DFT-LDA predicts that Al2Ga [P-3m1] (+1.2% (0001) biaxial strain) (remark: without LO-TO splitting) has a highest optical phonon frequency at Γ of 279 cm^-1.
revPBE+D3(BJ) gives ordered In0.5Ga0.5As [R3m] (using the InGaP2 cell parameters) (remark: without LO-TO splitting) a highest optical phonon frequency at Γ of 298 cm^-1.
r²SCAN predicts that FeIP [Pmn2_1] (remark: without LO-TO splitting) has a highest optical phonon frequency at Γ of 389 cm^-1.
GGA-PBE predicts that MgCuO2 [P-6m2] (remark: without LO-TO splitting) has a highest optical phonon frequency at Γ of 510 cm^-1.
GGA-PBE predicts that ScInN2 [R-3m] (+2.4% uniaxial strain along [1-100]) (remark: without LO-TO splitting) has a highest optical phonon frequency at Γ of 555 cm^-1.
PET-OMAD-S (machine-learned potential) gives cubic SrTiO3 [Pm-3m] (+2.4% biaxial strain in the (110) plane) (remark: without LO-TO splitting) a highest optical phonon frequency at Γ of 512 cm^-1. When unstrained SrTiO3 (cubic perovskite, Pm-3m) is measured, the highest zone-centre phonon is 546.1 cm⁻¹ (single crystal, 300 K, FTIR reflectivity).
PET-OMat-S (machine-learned potential) gives TaRuNiCo [Pmmm] (remark: without LO-TO splitting) a highest optical phonon frequency at Γ of 250 cm^-1.
SevenNet-0 (machine-learned potential) predicts that Cs2IBr [Fm-3m] (+0.8% biaxial strain in the (001) plane) (remark: without LO-TO splitting) has a highest optical phonon frequency at Γ of 55 cm^-1.
SevenNet-0 (machine-learned potential) gives HMn2NaO5 [Cm] (remark: not the ground state; without LO-TO splitting) a highest optical phonon frequency at Γ of 3572 cm^-1.
GGA-PBEsol gives theta-Al2O3 [C2/m] (+3% (001) biaxial strain) (remark: without LO-TO splitting) a highest optical phonon frequency at Γ of 805 cm^-1. In experiments on unstrained Al2O3 (corundum, R-3c), the highest zone-centre phonon is 751 cm⁻¹ (ceramic, Raman backscattering).
PET-OMat-S+D3(BJ) (machine-learned potential) predicts that CdI2-type Se2Sn (at a pressure of 2 GPa) (remark: without LO-TO splitting) has a highest optical phonon frequency at Γ of 238 cm^-1.
SCAN predicts that hcp Mg [P6_3/mmc] (at a pressure of 2 GPa) (remark: without LO-TO splitting) has a highest optical phonon frequency at Γ of 273 cm^-1. In the lab, Mg (hcp, P63/mmc) at ambient pressure shows a highest zone-centre phonon of 7.23 THz (290 K, Γ3+ mode, from force-constant fit to measured phonon data).